First-principles data

Within r2SCAN, from the Fermi surface, hexagonal Sn₃Ti₅ in No. 193 is found to have an average plasma frequency of 2.08 eV.
MgInAlGeAs4 in I-4 (wavelength: 630, thickness: 500, diameter: 5, bias: 0, gap: HSE06, bands: semilocal) was studied in a photodiode's simulation (drift-diffusion, with HSE06's gap and AMSET on r2SCAN's bands), where its photodiode cut-off frequency equals 87.51 GHz, its QE at 630 nm equals 97 %, its bandwidth-efficiency product (BEP) equals 85.29 GHz and its photodiode saturation current density equals 12583.2 A/cm².
La2LuTh4N7 in P1 was studied in r2SCAN meta-GGA, where its difference in %R between polarizations (λ = 633 nm) equals 13 points and its CIELAB a* − b* equals 47.
cubic dibarium silicate (Ba₂SiO₄) in No. 198 was studied in r2SCAN0, where its computed Eg equals 6.5 eV.
Within r2SCAN meta-GGA, a (111) slab of triclinic Ti₃Lu₄O₁₂ in No. 1 is found to have a specific surface energy of 1.0 J/m².
MgFeScO4 in P4122 was studied in r2SCAN+U, where its G equals 82 GPa and its Young's modulus of elasticity equals 212 GPa.
triclinic Sn₄AlNaGe in No. 1 was studied in HSE06 hybrid DFT, where its computed min. direct gap equals 1.25 eV.
SrGe2O5 in Pbam was studied in r2SCAN meta-GGA, where its mass density equals 5.60 g cm⁻³, its energy above the convex hull of competing phases equals 42 meV atom⁻¹ and its cohesion energy equals 5.19 eV/atom.
tetragonal Pd₄Lu₅La₃ in No. 123 was studied in r2SCAN meta-GGA, where its average volume per atom equals 25 Å^3/atom.
Within r2SCAN, averaged at 300 K, over all directions, triclinic K₄TeO₅ in No. 2 is found to have a mean hole effective mass mh* of 9.05 m_0.
Within r2SCAN meta-GGA, tetragonal GaBi₂I₄ in No. 113 is found to have an ωp,mid/ωp,max (principal values) of 1, a flat-surface solar absorptance of 65 %, a T_vis (daylight, 200 nm thick film) of 0.00 %, a localised surface plasmon Q factor (−ε1/ε2) for 555 nm light of 0.00, a reflectivity at 555 nm of 33 % and a difference in %R between polarizations (λ = 555 nm) of 17 points.
Ti2MoZn in Fm-3m (spin-orbit: if heavy) was studied in isotropic Eliashberg theory in r2SCAN, where its isotropic Eliashberg Tc equals 7.5 K.
Within Boltzmann equation in r2SCAN+rVV10, Te4S in C2 (temperature: 300) is found to have a r2SCAN BTE lattice thermal conductivity at 300 K, averaged over x, y and z of 0.81 W/mK, a lattice thermal conductivity along the least conductive direction at 300 K (BTE, r2SCAN) of 0.60 W/mK, a κL anisotropy (max/min) at 300 K from the r²SCAN phonon BTE of 1.91, an average frequency-normalised phonon linewidth at 300 K (Boltzmann transport, r2SCAN) of 2.97 % and a fractional contribution of intermode tunnelling to κph at T = 300 K from the phonon Boltzmann equation in r2SCAN of 14.77 %.
A (101) slab of tetragonal LiAlC₂N₄ in No. 122 was studied in r2SCAN meta-GGA, where its specific surface energy equals 0.7 J/m².
Within r2SCAN meta-GGA, a (121) slab of orthorhombic lanthanum aluminium oxide (LaAlO₃) in No. 74 is found to have a specific surface energy of 1.5 J/m².
monoclinic cobalt rhodium oxide (CoRh₂O₄) in No. 11 was studied in r2SCAN+U, where its maximum on-site magnetic moment equals 2.49 μ_B, its μ_0M_s equals 0.00 T and its energy change from FM to the most stable non-FM ordering equals -7 meV per magnetic atom. When CoRh2O4 (Fd-3m) is measured, the ordered moment is 3.11 μB (for Co, at 4 K, by neutron diffraction, on a powder).